Calculations on YS2 (#2) with DFT-HSE06 yield an average volume per atom of 22.8 Å³ per atom.

With DD-PBE0, we obtain for β-GaTe a theoretical width of the largest electronic gap close to E_F of 0.861 eV and a theoretical electronic gap between occupied and empty levels of 0.861 eV. Experimentally, GaTe (P63/mmc) has a smallest direct gap of 1.45 eV (film, optical transmission).

Calculations on silver incorporated on the iridium sublattice in Ti2IrAl3 (#194) (1 of 6 replaced) with PET-OMat-S (machine-learned potential) yield a ΔE_sub of 2.15 eV.

Calculations on a sheet of La2GeI2 (R-3m) (3 layers) with r²SCAN+D3(BJ)-ATM (remark: doubtful) yield a hole effective mass (harmonic mean over directions) of 0.433 m_e.

Calculations on Sr substituting for Ti in rhombohedral BaTiO3 (R3m) (1 in 7) with DFT-PBEsol yield a theoretical width of the largest electronic gap close to E_F of 2.666 eV and a theoretical electronic gap between occupied and empty levels of 0.000 eV. Experimentally, BaTiO3 (P4mm) has a band gap of 3.3 eV (n-type).

With EAM (force field), we obtain for Zr4PtAg (#123) an elastic stiffness coefficient c44 of 61.03 GPa, a ν_H of 0.402, a longitudinal sound velocity v_l (polycrystalline) of 4.176 km/s, a transverse wave speed c_T in a polycrystalline solid of 1.694 km/s and an elastic Debye temperature θ_D of 206.3 K.

Calculations on a 2D sheet of Mo5S7SeTe2 with WC (remark: doubtful) yield an ionization potential (IP) of 5.58 eV.

Calculations on TiNi4Cu3 (#139) with DFT-r2SCAN yield a formation energy from the elements of -0.14 eV atom⁻¹.